melilite-type Ca₂ZnSi₂O₇
functional: r2SCANh
formation energy: -3.02 eV per atom

CsGdHgSe₃ in Cmcm, orthorhombic
functional: LDA
calculated VBM–CBM gap: 1.32 eV
observed: band gap = 2.54 eV (orthorhombic, single crystal, (010) face)

K₂EuGeSe₅ in P2₁/c, monoclinic
functional: PBE0
lattice parameter along the a axis: 11.863 angstrom
b: 10.115 angstrom
c-axis length: 8.990 angstrom
crystallographic angle β: 91.13 deg

BaCuSF in P4/nmm, tetragonal, r²SCAN-relaxed geometry
functional: HSE06
calculated VBM–CBM gap: 2.76 eV
observed: band gap = 3.2 eV (298 K, bulk sample, undoped)

Pd₂ZrGa in Fm3̄m, cubic
functional: r2SCAN+D3
formation energy: -0.76 eV per atom

PrRu₄P₁₂ in Im3̄, cubic
functional: HSE06
formation energy: -0.83 eV per atom

zircon-type GdVO₄
functional: BLYP
V/N: 14.5 A^3/atom
observed: volume = 13.86 Å³/atom (293 K, diffraction)

α-CuN₃
functional: revPBE+D3
optical dielectric constant: 6.33